Computed values

4H-SiC [P63mc], +1% biaxial strain in the (10-10) plane, other dimensions held
functional: GGA-PBEsol
remark: without LO-TO splitting
highest optical phonon frequency at Γ: 883 cm⁻¹
experiment: unstrained SiC (3C (zinc blende), F-43m): highest zone-centre phonon = 797.5 cm⁻¹ (292 K, FTIR reflectance)

zincblende InAs [F-43m], (110) biaxial strain, ε = +1%
functional: AM05
E(ε) − E(0): 1.758 meV per atom
avg. in-plane stress (+ = tension): 0.994 GPa

RbO3Cl [R3m]
functional: GGA-PBEsol
V/N: 18 Å³/atom
experiment: volume = 17.51 Å³/atom (diffraction)

TiSi3C4 [P3m1], -4.5% strain along the [11-20] axis, no transverse cell relaxation
functional: GFN1-xTB (tight binding)
electron effective mass: 1.41 m_0

NaLaRu2O6 [P4/mmm]
functional: GGA-PBE
mean density of states in a window of roughly ±0.2 eV centred on EF: 0.696 states/eV per atom
spin polarization ratio near the Fermi energy: 11.41 %
highest spin magnetic moment among all atomic sites: 0.346 μ_B

LiNbO3 [R3m]
functional: GGA-PBE
lowest zone-center optical phonon frequency (negative if imaginary): 153.7 cm⁻¹
average high-frequency dielectric constant: 4.766
experiment: LiNbO3 (R3c): electronic permittivity = 4.5 (single crystal, at 1060 nm, square of refractive index at 1.06 um)

ordered TiGa0.5Al0.5 [Cmmm], ε_[010] = +0.75%, uniaxial
functional: GGA-PBEsol
mean density of states in a window of roughly ±0.2 eV centred on EF: 0.846 states/eV per atom
avg. Fermi velocity vF: 3.211 10⁵ m/s
E(ε) − E(0): 0.323 meV per atom
uniaxial stress σ (positive in tension): 0.925 GPa

Li2Pd2PtSN8 [C2/m]
functional: GGA-PBE
cell length a: 10.10 Å
b-axis length: 6.136 Å
unit-cell edge length c: 5.871 Å
density: 6.136 g/cm3
mean nearest-neighbor separation: 1.898 Å
lattice angle β of the conventional cell: 122.7 °